DFT results

| formula | symmetry | system | functional | remark | result | expt. |
|---|---|---|---|---|---|---|
| CsMg2GaSe4 | I-42m, No. 121 | - | PET-OMAD-S (machine-learned potential) | - | shear modulus (Hill average) 8.64 GPa; Young's modulus (Hill average) 23.98 GPa; Poisson's ratio (Hill average) 0.388; longitudinal speed of sound in a polycrystal 3.356 km/s; transverse speed of sound in a polycrystal 1.433 km/s; elastic Debye temperature 158.8 K | - |
| AlB5P5As | Pm, No. 6 | -1% uniaxial strain along [010] | HISS | - | volume 13.0 Å³/atom | - |
| SrCaMgP2 | Cmc2_1, No. 36 | - | HISS | - | hole mass (harmonic mean over directions) 0.499 m_e | - |
| CsKTl2O2 | Cm, No. 8 | - | MACE-MPA-0 (machine-learned potential) | - | energy of formation -1.03 eV/atom | - |
| SrSnF6 | R-3, No. 148 | - | r2SCAN meta-GGA | - | bulk modulus 3 GPa | - |
| BiScS3 | P2_1/m, No. 11 | - | DFT (PBEsol) | - | lowest optical phonon at the zone centre (negative if imaginary) 43.34 cm⁻¹; mean electronic relative permittivity 9.009; long-wavelength refractive index (mean over directions) 3.002 | - |
| Li2H6PtO6 | P-3, No. 147 | -1.5% biaxial strain in the (0001) plane | B1WC | - | calculated smallest direct gap 4.416 eV | - |
| TiWPtCu | Pmmm | - | r2SCAN meta-GGA | - | density 14.08 g/cm³; mean distance to the nearest neighbour 2.702 Å; lattice constant a 3.762 Å; lattice constant b 3.880 Å; lattice constant c 3.962 Å; mean distance from the W site to its 12 nearest neighbours 2.736 Å | - |
| Rb2KTeH | P4/mmm, No. 123 | +3% uniaxial strain along [100], other dimensions held | r²SCAN+D3(BJ)-ATM | without LO-TO splitting | top optical phonon 730 cm-1 | - |
| Al7P3As3Sb | R3m, No. 160 | - | HSE06 hybrid DFT | - | calculated band gap 0.78 eV | - |
| CsKCd2P2 | P-3m1 | - | HSE06 hybrid DFT | - | calculated smallest direct gap 0.927 eV | - |
| CdCuOS | P4/nmm, No. 129 | +1.5% biaxial strain in the (100) plane | HSE06 hybrid DFT | - | volume 18.3 Å³/atom | - |
| SrAgSi | P6_3/mmc, No. 194 | on the lattice of SrCuSi | HSE06 hybrid DFT | doubtful: the average over energy may be far from the value at the Fermi level itself, and can even change the other way | density of states within about 0.2 eV of the Fermi level 0.346 states/eV per atom | - |
| ZrNbW2N4 | Pmm2, No. 25 | - | HSE06 hybrid DFT | - | density of states within about 0.2 eV of the Fermi level 0.180 states/eV per atom | - |
| Cd2Mg3ZnS2Se4 | P1, No. 1 | - | HSE06 hybrid DFT | - | highest zone-centre vibration of the computed cell 346.5 cm⁻¹; energy of mixing from CdZn2SSe2 and CdMg2SSe2 in the Imm2 structure 3.369 meV/atom | - |
| monoclinic ZrO2 | P2_1/c, No. 14 | - | MACE-MPA-0 (machine-learned potential) | - | energy of formation -3.53 eV/atom | formation enthalpy = -263.04 kcal/mol (α, monoclinic, single crystal, 298.15 K) |
| Sr2AlVO6 | Fm-3m | - | PET-MAD-S 1.6 (machine-learned potential) | - | bulk modulus 184 GPa | - |
| Zr2TaNb5O12 | P1, No. 1 | - | r²SCAN+D3(BJ)-ATM | - | hole mass (harmonic mean over directions) 2.646 m_e | - |
| Na3YO3 | Pm-3m | - | DFT (PBEsol) | - | calculated band gap 1.72 eV | - |
| ZrMo3C2N2 | Pmmm | - | PET-OMAD-S (machine-learned potential) | - | volume 10.5 Å³/atom | - |
| As2Se3 | C2/m, No. 12 | -1.5% uniaxial strain along [010], other dimensions held | HSE06+D3(BJ) | - | calculated smallest direct gap 1.063 eV | unstrained As2Se3 (phase not stated): smallest direct gap = 2.2 eV (single crystal, optical absorption and photoconduction) |
| GaAlInB2N5 | Cm, No. 8 | -1.6% biaxial strain in the (001) plane | r2SCAN meta-GGA | - | longest distance from Al to its first shell of neighbours 1.900 Å; strain normal to the (001) plane 1.169 % | - |
| Ga4Se3S | P6_3mc, No. 186 | +1.2% biaxial strain in the (0001) plane | rVV10 | - | volume 25.3 Å³/atom | - |
| BaSnF4 | Amm2 | - | PBEsol+D3 | - | hole mass (harmonic mean over directions) 1.971 m_e; shear modulus (Hill average) 19.42 GPa; Young's modulus (Hill average) 51.50 GPa; Poisson's ratio (Hill average) 0.326; longitudinal speed of sound in a polycrystal 3.836 km/s | - |
| Mg2AuAg | P4/mmm, No. 123 | - | DFT-LDA | doubtful: it includes the strain energy of another functional's geometry | energy of formation -0.45 eV/atom | - |
| Ag2NiAl3 | P4/mmm, No. 123 | - | r2SCAN meta-GGA | - | density of states within about 0.2 eV of the Fermi level 0.199 states/eV per atom; Drude plasma energy (mean over directions) 6.138 eV; Drude plasma energy (in the basal plane) 6.453 eV; Drude plasma energy (along c) 5.454 eV; resistivity times mean free path, ρλ (mean over directions) 15.21 10⁻¹⁶ Ω m²; resistivity times mean free path, ρλ (in the basal plane) 13.77 10⁻¹⁶ Ω m² | - |
| α-SnS | Pnma, No. 62 | +3% biaxial strain in the (001) plane, other dimensions held | GW (G0W0 from r²SCAN) | - | calculated smallest direct gap 2.139 eV | unstrained SnS (orthorhombic, Pnma): smallest direct gap = 1.3 eV |
| In2AlGaTe4 | I-42m, No. 121 | - | DFT-LDA | - | energy of formation -0.33 eV/atom | - |
| InYAuAg | F-43m, No. 216 | - | DFT (PBEsol) | - | energy of formation -0.59 eV/atom | - |
| Lu2RuAgC | P4/mmm | - | r2SCAN meta-GGA | - | volume 18.0 Å³/atom | - |
| Lu5ScTaO12 | P1 | - | r2SCAN meta-GGA | - | mean distance from Lu to its 6 nearest neighbours 2.231 Å | - |
| sulvanite-type Cu3TaTe4 | - | - | r2SCAN meta-GGA | - | density 6.914 g/cm³; mean distance to the nearest neighbour 2.610 Å; lattice constant a 5.961 Å; mean distance from the Cu site to its 4 nearest neighbours 2.604 Å | a = 5.928 Å (powder, X-ray diffraction) |